Computed values

Calculations on Ca2PtAu(110) surface in No. 123 (film thickness 5.0 Å) with r2SCAN (remark: doubtful) yield a density of states within about 0.2 eV of the Fermi energy of 0.373 states/eV per atom.
With mBEEF, we obtain for In2Ga2P3As in No. 156 (remark: doubtful: it includes the strain energy of another functional's geometry) a heat of formation of -0.32 eV per atom.
Calculations on Ca4FeO5 in I4/m with HSE06 yield a maximum spin magnetic moment on a single atom of 3.683 μB.
With r2SCAN, we obtain for the (100) surface of Mg3MnO4 in I4/mmm (8.5 Å film) (remark: not the ground state) a maximum spin magnetic moment on a single atom of 4.327 μB.
Calculations on a neutral In-site vacancy (VIn) in Ti4InGeC2 in No. 187 (32-atom simulation cell, with respect to the elemental phases) with vdW-DF-C09 (remark: doubtful: it includes the strain energy of another functional's geometry) yield a formation energy E_f of 2.70 eV.
Calculations on Cr on the Mo site (CrMo) (15-fold site) in Mo4Ni3 in No. 65 (substitution level 1/16) with HSE06 (remark: doubtful: the cells may be in different spin or electronic states, so their differences needn't come from the stated change) yield a density of states within about 0.4 eV of the Fermi energy of 0.548 states/eV per atom.
With r2SCANh, we obtain for Al on the Sc site (AlSc) (4-fold site) in Sc2ZnO4 in No. 160 (substitution level 1/8) a calculated largest energy gap near the Fermi level of 4.686 eV and a calculated energy gap between occupied and unoccupied states of 4.686 eV.
With r2SCAN, we obtain for a (001)-oriented film of Ba2CuP2O8 (~13 Å thick) (remark: not the ground state) a maximum spin magnetic moment on a single atom of 0.666 μB.
With PBEsol, we obtain for Si on the Al site (SiAl) in Zr5Cu2Al in No. 12 (substitution level 1/4) (remark: doubtful: it relaxed to a cell whose proportions differ from the given one's by over 8%) a density of states within about 0.4 eV of the Fermi energy of 0.844 states/eV per atom.
Calculations on SrCa2In4O9 in No. 155 with N12 (remark: doubtful: the cell and its end members may not have kept one structure) yield an energy of mixing ΔE_mix (reference states: Sr3In4O9 and Ca3In4O9, both in space group R32) of -1.469 meV/atom.
With optPBE-vdW, we obtain for a neutral B-site vacancy (VB) (site 1 of 3) in Ti2B3 in No. 63 (B-rich limit, 50-atom supercell) (remark: doubtful: it includes the strain energy of another functional's geometry) a formation energy E_f of 3.40 eV.
Calculations on La on the Sr site (LaSr) in Sr2CaAg2 in No. 127 (substitution level 1/12) with HSE06 yield a density of states within about 0.4 eV of the Fermi energy of 0.612 states/eV per atom.
Calculations on Er on the La site (ErLa) in delafossite LaCuO2 in No. 166 (substitution level 1/13) with PBEsol yield a lattice constant a of 3.799 Å, a lattice constant c of 16.76 Å, an average bond length at the dopant site (6 nearest neighbors) of 2.295 Å and an atomic volume change ΔΩ/Ω_0 of -1.255 %.
With r2SCAN, we obtain for V6RhCo in No. 200 a lattice constant a of 4.685 Å.
With SCAN+rVV10, we obtain for the (110) surface of Pb2HgO2Cl2 in C2/m (7.3 Å film) a calculated direct band gap of 3.217 eV.
Calculations on BaPb3Ca4Te8 in I4/mmm with r2SCAN yield a heat of formation of -1.39 eV per atom.
With optB86b-vdW, we obtain for Mg3Ga in No. 221 a density of states within about 0.2 eV of the Fermi energy of 0.390 states/eV per atom and a mean Fermi velocity ⟨v_F⟩ of 10.28 10⁵ m/s.
With r2SCAN+D3(BJ), we obtain for PtCu6 in No. 166 a density of states within about 0.2 eV of the Fermi energy of 0.287 states/eV per atom.
Calculations on Hf substituting for Y in YIrSi in Pnma (25% Hf) with HISS yield a density of states within about 0.4 eV of the Fermi energy of 0.248 states/eV per atom.
With PBEsol, we obtain for Au2Ag3Cu2 in No. 65 a cell volume per atom of 15.3 A^3/atom.
Calculations on TaPd3(100) surface in No. 59 (film thickness 9.1 Å) with PBEsol yield a calculated energy band gap of 0.00 eV.
Calculations on SrSnS2(010) surface in No. 8 (film thickness 11.7 Å) with r2SCAN yield an ionization potential of 4.03 eV.
Calculations on a neutral S vacancy (site 4 of 7) in Ti2Mo2S7Te in P3m1 (36-atom cell, from the pure elements) with r2SCAN+D3(BJ) yield a formation energy E_f of 3.58 eV.
With LDA, we obtain for IrPTe(010) surface in No. 29 (film thickness 18.2 Å) (remark: doubtful: it includes the strain energy of another functional's geometry) a specific surface energy of 1.11 J/m².
With HSE06, we obtain for a (100)-oriented film of Sr2In2O5 (approximately 14 Å thick, indexed in the unit cell of the ordered structure) an EA of 2.04 eV.
With HSE03, we obtain for YScN2 in No. 12 a calculated energy band gap of 0.83 eV.
Calculations on a nanosheet of Bi2Sb2S3Te3 in No. 6 (N = 2 layers) with rVV10 yield an ionization potential of 5.39 eV.
Calculations on the (100) surface of Ca8Mg2In in Imm2 (8.2 Å film) with HSE03 (remark: doubtful: it includes the strain energy of another functional's geometry) yield a specific surface energy of 0.53 J/m².
Calculations on gadolinium niobate(010) surface in No. 15 (film thickness 11.0 Å) with HISS yield a calculated energy band gap of 5.72 eV. Experimentally, bulk GdNbO4 (monoclinic fergusonite, C2/c) has a band gap of 4.93 eV (powder, UV-vis diffuse reflectance).
With PBEsol, we obtain for YPdAuIn(110) surface in No. 216 (film thickness 9.6 Å) a specific surface energy of 1.12 J/m².
Calculations on IrCoGa2 in P4/mmm with PET-OMat-S (machine-learned potential) (remark: without LO-TO splitting) yield a top zone-centre optical mode of 256 cm⁻¹.
Calculations on Y2PdGa in No. 123 with PET-OMat-S (machine-learned potential) (remark: without LO-TO splitting) yield a top zone-centre optical mode of 165 cm⁻¹.